| compound | symmetry | system | theory | remark | atomic volume [Å^3/atom] | measured |
|---|---|---|---|---|---|---|
| orthorhombic FeCoNi2 | Pmm2, no. 25 | (001) in-plane biaxial strain of -1% | PET-OMat-S (machine-learned potential) | - | 10.9 | - |
| D022-TiGa3 | I4/mmm, no. 139 | - | PBE | - | 15.9 | volume = 15.67 Å³/atom (diffraction) |
| orthorhombic Pb2ZrTiO6 | Pmm2, no. 25 | - | PBEsol | - | 13.6 | - |
| rhombohedral PbSnSe2 | R-3m, no. 166 | - | PBEsol+SOC | - | 27.2 | - |
| monoclinic GeSiN2O | Cm, no. 8 | +2.4% [001] uniaxial strain | PET-OMAD-S (machine-learned potential) | - | 13.0 | - |
| tetragonal Ir3Ni2Si10 | I4/mmm, no. 139 | - | LAK | - | 14.5 | - |
| tetragonal TiCo2Al | P4/mmm, no. 123 | -1.6% [001] uniaxial strain | LDA | - | 11.5 | - |
| BiMnO3 | R3 | - | MACE-MPA-0 (machine-learned potential) | not the ground state; doubtful | 12.8 | - |